- TiMo3Se2Te6 (P3m1), +1% uniaxial strain along [1-100]: rVV10 lowest optical phonon at the zone centre (negative if imaginary) 13.18 cm⁻¹
- ZrPd2Ag (I4/mmm): LDA volume 16 Å³ per atom
- Ca2NH (P-3m1): SCAN+rVV10 volume 16 Å³ per atom; vs experiment: Ca2NH (Fd-3m): volume 16.28 Å³/atom (293 K, diffraction)
- tetragonal Zn<sub>2</sub>PdZr<sub>3</sub> (P4mm): HSE (remark: doubtful: it includes the strain energy of another functional's geometry) formation energy -0.4 eV per atom
- tetragonal ordered NaBa<sub>0.5</sub>Sr<sub>0.5</sub>Bi (P-4m2): r²SCAN+D3(BJ) hole mass (harmonic mean over directions) 1.034 m_e
- orthorhombic AuPtCoMn (Pmmm): HSEsol (remark: not the ground state) density of states within about 0.4 eV of the Fermi level 0.238 states/eV per atom, largest spin moment on one atom 4.449 μB
- hexagonal Sc<sub>2</sub>N (P6<sub>3</sub>mc), +3.6% (11-20) biaxial strain, out-of-plane dimension fixed: r²SCAN density of states within about 0.2 eV of the Fermi level 0.788 states/eV per atom, energy relative to the unstrained cell 30.47 meV/atom, mean in-plane stress, positive in tension 7.691 GPa
- Pt3Au6Zn2Hg (Cmm2): GGA-PBEsol formation energy -0.1 eV per atom
- Ba3HfSnPbO9 (P3m1): r²SCAN lowest optical phonon at the zone centre (negative if imaginary) 88.22 cm⁻¹, mean electronic relative permittivity 4.622, long-wavelength refractive index (mean over directions) 2.150, birefringence (extraordinary less ordinary index) -0.007
- tetragonal Al<sub>3</sub>N<sub>2</sub>P (I-4m2): HISS calculated smallest direct gap 2.013 eV
- orthorhombic NbTaHfC<sub>2</sub> (Imm2), +2% (001) biaxial strain, out-of-plane dimension fixed: MACE-MPA-0 (machine-learned potential) energy relative to the unstrained cell 17.24 meV/atom, mean in-plane stress, positive in tension 9.601 GPa
- monoclinic ordered Si<sub>0.1</sub>Ge<sub>0.9</sub> (Cm): r²SCAN hole mass (harmonic mean over directions) 0.076 m_e
- orthorhombic Ga<sub>2</sub>IrSc (Cmcm), under 6 GPa: HISS density of states within about 0.2 eV of the Fermi level 0.428 states/eV per atom
- cubic BiRh<sub>4</sub>Mn<sub>4</sub>Sb<sub>3</sub> (P-43m): GGA-PBEsol formation energy -0.1 eV per atom
- orthorhombic ordered CsNa<sub>0.5</sub>Li<sub>0.5</sub>Te<sub>0.25</sub>Se<sub>0.75</sub> (Fmm2), under 3 GPa: GGA-PBEsol lowest optical phonon at the zone centre (negative if imaginary) 49.50 cm⁻¹
- hexagonal In<sub>3</sub>PdCu<sub>2</sub>Y<sub>3</sub> (P-62m): r²SCAN+D3(BJ) density of states within about 0.4 eV of the Fermi level 0.526 states/eV per atom